{"compound": "GeSb2Se4", "space_group": "R3m", "system": "As substituting for Se (next to 3 Ge), 1 in 16", "method": "rev-vdW-DF2", "unit cell dimension a [angstrom]": 4.010, "lattice parameter c [angstrom]": 38.55, "average distance from the impurity site to the 3 nearest atoms [angstrom]": 2.618, "relative variation of the volume per atom [%]": -1.574}
{"compound": "rhombohedral Sn2CGe", "space_group": "R3m", "method": "PBE", "unit cell dimension a [angstrom]": 3.960, "lattice parameter c [angstrom]": 20.09, "volumetric mass density [g cm⁻³]": 5.881, "mean nearest-neighbour (NN) spacing [angstrom]": 2.344, "smallest interatomic separation [angstrom]": 2.219}
{"compound": "monoclinic PdPtSi2", "space_group": "P21/m", "method": "PBEsol", "unit cell dimension a [angstrom]": 5.542, "unit-cell parameter b [angstrom]": 3.562, "lattice parameter c [angstrom]": 5.967, "volumetric mass density [g cm⁻³]": 10.08, "mean nearest-neighbour (NN) spacing [angstrom]": 2.425, "β (conventional cell) [°]": 90.13}
{"compound": "CdCl2-type NiCl2", "space_group": "R-3m", "system": "selenium dopant on a chlorine site, 7.14% Se doping, -4.5% biaxial strain in the (0001) plane", "method": "PBE+D3(BJ)", "unit cell dimension a [angstrom]": 3.293, "lattice parameter c [angstrom]": 17.52, "average distance from the impurity site to the 3 nearest atoms [angstrom]": 2.360, "relative variation of the volume per atom [%]": -0.496}
{"compound": "monoclinic ordered Sn0.25Si0.75", "space_group": "Cm", "system": "aluminum dopant on a tin site (site 1 of 3), x_Al = 16.7%", "method": "PBE", "unit cell dimension a [angstrom]": 11.27, "unit-cell parameter b [angstrom]": 3.974, "lattice parameter c [angstrom]": 13.34, "average distance from the impurity site to the 4 nearest atoms [angstrom]": 2.503, "relative variation of the volume per atom [%]": -1.907}
{"compound": "RuAuGe2", "space_group": "Pmn21", "method": "PBEsol", "unit cell dimension a [angstrom]": 3.667, "unit-cell parameter b [angstrom]": 5.609, "lattice parameter c [angstrom]": 6.294, "volumetric mass density [g cm⁻³]": 11.37, "mean nearest-neighbour (NN) spacing [angstrom]": 2.478, "smallest interatomic separation [angstrom]": 2.466}
{"compound": "trigonal ordered As2Se0.5S0.5", "space_group": "P3m1", "system": "iodine dopant on a selenium site (site 2 of 2), substitution level 1/6", "method": "rev-vdW-DF2", "unit cell dimension a [angstrom]": 3.719, "lattice parameter c [angstrom]": 22.12, "average distance from the impurity site to the 3 nearest atoms [angstrom]": 3.056, "relative variation of the volume per atom [%]": 3.112}
{"compound": "tetragonal ZrTaBa2O6", "space_group": "P4/mmm", "method": "PBEsol", "unit cell dimension a [angstrom]": 4.125, "lattice parameter c [angstrom]": 8.280}
{"compound": "In2Ga2As3Sb", "space_group": "Cm", "method": "PBEsol", "unit cell dimension a [angstrom]": 14.00, "unit-cell parameter b [angstrom]": 4.226, "lattice parameter c [angstrom]": 7.364, "volumetric mass density [g cm⁻³]": 5.539, "mean nearest-neighbour (NN) spacing [angstrom]": 2.536, "β (conventional cell) [°]": 100.0}
{"compound": "θ-Ga2Cu", "method": "r²SCAN", "unit cell dimension a [angstrom]": 2.823, "lattice parameter c [angstrom]": 5.724, "expt.": "a = 2.83, c = 5.839 Å (diffraction)"}
{"compound": "trigonal NbSSe", "space_group": "P3m1", "method": "PBE+D3(BJ)", "unit cell dimension a [angstrom]": 3.358, "lattice parameter c [angstrom]": 23.89}
{"compound": "orthorhombic NbP", "space_group": "Fdd2", "method": "PBE", "unit cell dimension a [angstrom]": 4.733, "unit-cell parameter b [angstrom]": 4.736, "lattice parameter c [angstrom]": 11.42, "volumetric mass density [g cm⁻³]": 6.429, "mean nearest-neighbour (NN) spacing [angstrom]": 2.541, "mean Nb–neighbor distance (6 nearest neighbors) [angstrom]": 2.546, "expt.": "NbP (tetragonal, I41md): density 6.54 g/cm³ (theoretical density)"}